| Compound | Symmetry | System | Functional | Remark | Highest zone-center phonon [cm⁻¹] | observed |
|---|---|---|---|---|---|---|
| Ag4S3O3 | P1 | biaxial ε∥ = -1%, (100) plane | DFT (r2SCAN) | without LO-TO splitting | 525 | - |
| ordered Sn0.25Si0.75 | Pmmn | biaxial ε∥ = -2.25%, (010) plane | PET-OMat-S (machine-learned potential) | without LO-TO splitting | 496 | - |
| Mg2BN2Br | C2/c | - | PBEsol+SOC | without LO-TO splitting | 1731 | - |
| zinc-blende AlP | - | +3.6% axial strain along [111] at fixed cross-section | r2SCAN+D3(BJ)-ATM | without LO-TO splitting | 430 | unstrained AlP (F-43m): zone-centre TO phonon 54.6 meV (300 K) |
| HfV2Rh9 | P-3m1 | +0.8% biaxial strain in the (0001) plane | DFT (PBEsol) | without LO-TO splitting | 264 | - |
| Na2PbCdCl6 | R3 | +1.5% uniaxial deformation along [1-100] | DFT (PBEsol) | without LO-TO splitting | 245 | - |
| ordered Mg0.25Hg0.75S | P3m1 | [1-100]–[0001] shear strain: +4.5% | DFT (PBEsol) | without LO-TO splitting | 337 | - |
| BeZn2Se3 | Imm2 | on the lattice of BeZn2S3 | DFT (PBEsol) | without LO-TO splitting | 611 | unstrained BeZn2Se3 (alloy, F-43m): highest zone-centre phonon 466 cm⁻¹ (Raman backscattering) |